Calculated properties

We ran PBE0@PBE on willemite-II Si<sub>3</sub>N<sub>4</sub> (at 3 GPa) and found that its calculated smallest direct gap is 6.479 eV. When Si3N4 (cubic spinel, Fd-3m) at ambient pressure is measured, the band gap is 4.8 eV (powder, soft X-ray absorption and emission spectroscopy). When MgCdSSe (space group R3m) is calculated with GLLB-SC, the calculated smallest direct gap is 3.227 eV. When cadmoselite (CdSe) is calculated with PBE0@PBE, the calculated smallest direct gap is 2.203 eV. In the lab, it shows a band gap of 1.74 eV (α, 298 K). We ran HSE06@PBE on InGa<sub>3</sub>Al<sub>2</sub>P<sub>2</sub>As<sub>4</sub> (space group P1, No. 1) (-2% uniaxial strain along [100]) and found that its calculated smallest direct gap is 1.786 eV. We ran PBE0@PBE on CsHgSbSe<sub>3</sub> (space group Cmc2<sub>1</sub>, No. 36) (+1% biaxial strain in the (100) plane) and found that its calculated smallest direct gap is 2.415 eV. Measurements on unstrained CsHgSbSe3 (Cmcm) find a band gap of 1.6 eV (powder, diffuse reflectance). We ran LDA on ordered CuIn<sub>0.5</sub>Al<sub>0.5</sub>O<sub>2</sub> (space group C2/m, No. 12) (+1% uniaxial strain along [100]) and found that its calculated smallest direct gap is 1.178 eV. When KNbO<sub>3</sub> (space group Pm-3m, No. 221) (+2.25% biaxial strain in the (001) plane, other dimensions held) is calculated with GW (G0W0@PBEsol), the calculated smallest direct gap is 3.121 eV. We ran PBE on GaAlO3 (space group Cm) (-2.4% biaxial strain in the (100) plane, other dimensions held) and found that its calculated smallest direct gap is 3.743 eV. Experiment gives GaAlO3 (alloy, R-3c) a band gap of 6.45 eV (film, XPS energy-loss onset). We ran HSE06 on BaNb<sub>2</sub>V<sub>2</sub>O<sub>11</sub> (space group R-3m, No. 166) and found that its calculated smallest direct gap is 3.494 eV. When ordered In<sub>0.25</sub>Al<sub>0.75</sub>N (space group P3m1, No. 156) (on the lattice of GaAl3N4) is calculated with GW (G0W0@PBEsol), the calculated smallest direct gap is 2.889 eV. We ran PBE0@PBE on antifluorite Rb<sub>2</sub>Se (+2.4% biaxial strain in the (110) plane, other dimensions held) and found that its calculated smallest direct gap is 3.439 eV. When Ga<sub>2</sub>AlN<sub>3</sub> (space group P6<sub>3</sub>mc, No. 186) is calculated with PW91, the calculated smallest direct gap is 2.553 eV. Measurements on Ga2AlN3 (alloy, P63mc) find a band gap of 4.09 eV (film, photoluminescence peak). When RbAu<sub>2</sub>Br<sub>3</sub> (space group Cmcm, No. 63) (on the lattice of CsAu2Br3) is calculated with PBE+D3, the calculated smallest direct gap is 1.400 eV. We ran HSE06@PBE on rhombohedral Al<sub>4</sub>C<sub>3</sub> (+1.6% biaxial strain in the (0001) plane) and found that its calculated smallest direct gap is 2.955 eV. We ran PBE on ScIn2GaO6 (space group P-6m2) (at 6 GPa) and found that its calculated smallest direct gap is 2.045 eV. We ran HSEsol on Pb<sub>3</sub>ZrHf<sub>2</sub>O<sub>9</sub> (space group Pmm2, No. 25) and found that its calculated smallest direct gap is 3.641 eV. When dolomite-type SrB<sub>2</sub>SnO<sub>6</sub> (space group R-3, No. 148) (+1% biaxial strain in the (0001) plane) is calculated with HSE06@PBE, the calculated smallest direct gap is 5.782 eV. When zinc-blende CdS (space group F-43m, No. 216) is calculated with PW91, the calculated smallest direct gap is 1.008 eV. Experimentally, it has a band gap of 2.42 eV (sphalerite, 298 K). When ordered Sc<sub>0.5</sub>In<sub>0.5</sub>N (space group P4/mmm, No. 123) (-1% uniaxial strain along [100]) is calculated with GW (G0W0@PBEsol), the calculated smallest direct gap is 1.423 eV. We ran PBEsol on MgCd<sub>4</sub>ZnS<sub>6</sub> (space group P3m1, No. 156) (-2.4% biaxial strain in the (10-10) plane) and found that its calculated smallest direct gap is 1.325 eV. We ran HSE06 on Sr<sub>2</sub>AgO<sub>6</sub>I (space group Fm-3m, No. 225) and found that its calculated smallest direct gap is 0.785 eV. When Sc<sub>2</sub>GeSnO<sub>7</sub> (space group Cm, No. 8) is calculated with r2SCAN, the calculated smallest direct gap is 4.318 eV. When Ge4ScBi3Te10 (space group Pm) is calculated with r2SCAN+rVV10, the calculated smallest direct gap is 0.523 eV. When B20 OsSi (-2% biaxial strain in the (111) plane) is calculated with GW (G0W0@PBE), the calculated smallest direct gap is 0.791 eV. When unstrained OsSi (cubic, P213) is measured, the band gap is 0.34 eV. When ScIn<sub>3</sub>Al<sub>2</sub>N<sub>6</sub> (space group Cm, No. 8) is calculated with HSEsol, the calculated smallest direct gap is 2.427 eV. We ran HSE06 on Sr<sub>2</sub>InSbO<sub>6</sub> (space group P4/mmm, No. 123) (on the lattice of Ba2InSbO6) (remark: doubtful: the step to a band edge, which was taken from another method's bands, may not hold here) and found that its calculated smallest direct gap is 2.651 eV. In experiments on Sr2InSbO6 (P21/c), the optical gap is 4.0 eV (roughly, leaving aside a weak absorption at lower energies, at room temperature, by diffuse reflectance, on a powder). We ran r2SCAN on ordered Mg<sub>0.4</sub>Zn<sub>0.6</sub>O (space group R-3m, No. 166) (at 9 GPa) and found that its calculated smallest direct gap is 2.539 eV. As measured, Mg0.4Zn0.6O (alloy, wurtzite, P63mc) has an optical gap of 4.35 eV (film, 298 K, direct-gap plot, excitonic edge, barrier layer, optical transmittance). We ran r2SCAN on ordered Ga<sub>0.5</sub>Al<sub>1.5</sub>O<sub>3</sub> (space group R-3, No. 148) and found that its calculated smallest direct gap is 5.493 eV. In the lab, Ga0.5Al1.5O3 (alloy, R-3c) shows a band gap of 7.88 eV (film, XPS energy-loss onset). We ran HSE06 on Hg<sub>2</sub>MgSeTe<sub>2</sub> (space group Imm2, No. 44) and found that its calculated smallest direct gap is 0.745 eV. When Ga3PSb2 (space group P3m1) (at 1.5 GPa) is calculated with PBEsol0 (remark: doubtful: the step to a band edge, which was taken from another method's bands, may not hold here), the calculated smallest direct gap is 0.270 eV. We ran PBEsol on ZrO2 (space group P42/nmc) (+0.8% uniaxial strain along [100]) and found that its calculated smallest direct gap is 4.061 eV. Experiment gives ZrO2 (tetragonal, P42/nmc) a smallest direct gap of 5.87 eV (film, nanostructure, 5 nm layers in Al2O3 nanolaminate, Al2O3 absorption subtracted, optical transmission and reflection). We ran revTPSS on BSbO4 (space group P3121) and found that its calculated smallest direct gap is 2.492 eV.